r²SCAN+rVV10 predicts that NbKB2O6 (Cm) has a volume of 13.6 Å³/atom.
r2SCAN gives Pb4MgLi3 (Im-3m) a volume of 23.2 Å³/atom.
r²SCAN+rVV10 predicts that YCuSe2 (P3m1) has a volume of 22.8 Å³/atom.
HSE06+D3 gives dithallium oxide (P6_3/mmc) a volume of 21.8 Å³/atom. In the lab, Tl2O (R-3m) shows a volume of 22.51 Å³/atom (diffraction).
r²SCAN+rVV10 predicts that SnMgK2Se4 (I-42m) has a volume of 27.5 Å³/atom.
r2SCAN gives SrClO5I (Cm) a volume of 17.4 Å³/atom.
r²SCAN+D4 gives lithium aluminum ditelluride (Pmc2_1) a volume of 29.7 Å³/atom.
r2SCAN gives silver hexacyanoiridate(III) (Im-3m) a volume of 34.7 Å³/atom.
r2SCAN gives Zn4CsSb3 (R-3c) a volume of 28.1 Å³/atom.
r²SCAN+rVV10 predicts that SrAs2 (P2_1/m) has a volume of 25.5 Å³/atom.
r2SCAN predicts that ZnSnAs2 (P-4m2) has a volume of 25.2 Å³/atom. Experimentally, ZnSnAs2 (I-42d) has a volume of 25.04 Å³/atom (diffraction).
r²SCAN+rVV10 predicts that Bi2Rh2Rb (I4/mmm) has a volume of 27.0 Å³/atom.